Q: What does HSE06 give for a (100)-oriented In₃P₂As surface (space group Pmn2₁, #31) (6.3 Å thin film)?
A: The average nearest-neighbour interatomic distance is 2.549 angstrom, the separation of the film's two opposite outermost atomic planes is 4.831 angstrom and the minimum atomic pair distance r_min is 2.514 angstrom.

Q: What does r²SCAN give for Cu₂STe (space group I4̄2d, #122)?
A: The formation energy from the elements is -0.18 eV atom⁻¹.

Q: What does MACE-MPA-0 (machine-learned potential) give for GaCu₂La₂ (space group Immm, #71) (remark: doubtful: it relaxed to a cell whose proportions differ from the given one's by over 8%; without LO-TO splitting)?
A: The highest Γ-point phonon frequency is 142 cm^-1.

Task: estimate the MACE-MPA-0 (machine-learned potential) result for La2Ni2Zn (space group Immm).
Answer: average volume per atom 20.7 Å³/atom

Q: What does r2SCAN+rVV10 give for a (100)-oriented AuAgFr₂Cl₆ surface (space group I4/mmm, #139) (14.5 Å thin film)?
A: The electron affinity χ is 5.05 eV.

Q: What does PBEsol+D3 give for neutral interstitial lithium in Mg₂SrN₂ (space group P4mm, #99) (30-atom simulation cell, with respect to the elemental phases) (remark: doubtful: it includes the strain energy of another functional's geometry)?
A: The E_f is 0.40 eV.

Q: What does r²SCAN give for a hafnium substitutional on titanium in W₂V₅Ti (space group I4/mmm, #139) (1 out of 4)?
A: The a is 6.141 angstrom, the length of lattice vector c is 6.119 angstrom, the doped-site bond distance d_avg, averaged over the 8 nearest neighbours is 2.700 angstrom and the ΔV_atom/V_atom is 0.917 %.

Task: estimate the HSE06 result for a (100)-oriented VOF surface (space group P4₁2₁2, #92) (9.2 Å thin film).
Answer: largest local spin magnetic moment μ_spin 1.645 μ_B

Q: What does rVV10 give for a two-dimensional structure of ZrNa₂Cl₆ (space group R3̄, #148) (3 ML)?
A: The cleavage energy Ecl is 0.21 J m-2.

Task: estimate the sX-LDA result for Be2Zn3Se5 (space group R3m).
Answer: computed VBM–CBM gap 2.81 eV

Task: estimate the GGA-PBEsol result for a (101̄0)-oriented In₄Cu₅Ni₃ surface (space group P3̄m1, #164) (11.1 Å thin film).
Answer: E_surf 1.38 J m-2

Task: estimate the GGA-PBEsol result for a (010)-oriented Ta₂HfC₂ surface (space group Immm, #71) (6.5 Å thin film).
Answer: E_vac − EF 3.78 eV

Q: What does GGA-PBEsol give for a (010) slab of AlZn₂Au₂ (~14 Å thick, indexed on the ordered crystal's axes, outermost Au replaced by Ni) (remark: doubtful: the cells may differ in a second way, such as a distortion that only some of them made, so their differences needn't come from the stated change)?
A: The E_vac − EF is 4.58 eV.

Task: estimate the GGA-PBEsol result for Ir₂Sc₁₂Te₃Se (space group P6̄, #174).
Answer: average volume per atom 20.9 Å³/atom

Q: What does HSE06 give for a chromium substitutional on silver in AgNCO (space group P2₁/m, #11) (1 out of 8)?
A: The computed largest energy gap near the Fermi level is 2.301 eV, the computed energy separation between the highest filled and lowest empty states is 2.301 eV, the net spin magnetic moment per cell is 5 μ_B and the largest local spin magnetic moment μ_spin is 4.192 μ_B.

Q: What does GGA-PBEsol give for a (010)-oriented CdMgS₂ surface (space group Pmc2₁, #26) (21.1 Å thin film)?
A: The VBM depth below vacuum is 6.43 eV.

Q: What does r²SCAN give for a neutral vacant bismuth site in BiInTi₆ (space group Amm2, #38) (cell size N_atoms = 32) (remark: doubtful: the average over energy may be far from the value at the Fermi level itself, and can even change the other way)?
A: The D(E) averaged from about 0.4 eV below to about 0.4 eV above EF is 1.236 states/eV per atom.

Q: What does HSE06 give for a (110)-oriented ZnCu₂Zr surface (space group Fm3̄m, #225) (10.8 Å thin film) (remark: doubtful: it includes the strain energy of another functional's geometry)?
A: The E_surf is 1.79 J m-2.

Task: estimate the HSE06 result for a (100)-oriented GaCd₂AgO₄ surface (space group I4̄2m, #121) (7.7 Å thin film).
Answer: computed VBM–CBM gap 1.71 eV

Task: estimate the HSE06+D3(BJ) result for a sulfur substitutional on selenium (site 4 of 7) in W₃NbSe₇Te (space group P3m1, #156) (1 out of 21).
Answer: D(E) averaged from about 0.4 eV below to about 0.4 eV above EF 0.224 states/eV per atom

Task: estimate the LDA result for a neutral vacant tin site in SnHfO₄ (space group I4̄m2, #119) (cell size N_atoms = 30).
Answer: net spin magnetic moment per cell 4.002 μ_B and largest local spin magnetic moment μ_spin 0.413 μ_B

Q: What does MACE-MPA-0 (machine-learned potential) give for a (010)-oriented TiHfSi surface (space group Pnma, #62) (3.6 Å thin film)?
A: The E_surf is 2.07 J m-2.

Q: What does GGA-PBEsol give for the (100) surface of FeF2 (space group C2/m) (7.7 Å film) (remark: not the ground state)?
A: The average nearest-neighbour interatomic distance is 1.986 angstrom, the separation of the film's two opposite outermost atomic planes is 7.241 angstrom and the minimum atomic pair distance r_min is 1.942 angstrom.

Q: What does MACE-MPA-0 (machine-learned potential) give for CaMg5Sn6 (space group C2/m) (remark: doubtful)?
A: The bulk modulus is 42 GPa.

Task: estimate the LDA result for a neutral antimony antisite on the arsenic site (next to 1 Ga and 3 In) in GaIn₆As₂Sb₅ (space group Cm, #8) (42-atom simulation cell, with respect to the elemental phases) (remark: doubtful: it includes the strain energy of another functional's geometry).
Answer: E_f 0.14 eV

When bulk Mg2Si (Fm-3m) is measured, the smallest direct gap is 2.17 eV (roughly, at 77 K, by reflectivity).
Task: estimate the HSE12s result for the (311) surface of Mg2Si (space group Fm-3m) (22.9 Å film).
Answer: computed Eg^dir 0.368 eV

Task: estimate the GGA-PBEsol result for ZnSrLiF₆ (space group P312, #149) (remark: without LO-TO splitting).
Answer: highest Γ-point phonon frequency 450 cm^-1

Q: What does LDA give for the (110) surface of Ir8Co (space group I4/mmm) (11.4 Å film)?
A: The computed VBM–CBM gap is 0.00 eV.

Q: What does r2SCAN+SOC give for TaZrC (space group P2/m, #10) (remark: doubtful: it includes the strain energy of another functional's geometry)?
A: The energy of mixing ΔE_mix (reference states: Zr₂C and Ta₂C, both in space group P3̄m1) is 46.84 meV/atom.

Task: estimate the vdW-DF-cx result for a (001)-oriented IrSbTe surface (space group P2₁3, #198) (6.4 Å thin film) (remark: doubtful: it includes the strain energy of another functional's geometry).
Answer: E_surf 1.22 J m-2

Q: What does MS-B86bl give for a neutral titanium antisite on the molybdenum site (next to 4 Mo and 4 Ti) in Mo₂NbTi (space group F4̄3m, #216) (32-atom simulation cell, with respect to the elemental phases) (remark: doubtful: it includes the strain energy of another functional's geometry)?
A: The E_f is 0.19 eV.

Q: What does PBEsol+U+SOC give for the (001) surface of GdRu2B2 (space group Fddd) (4.9 Å film)?
A: The E_vac − EF is 3.44 eV.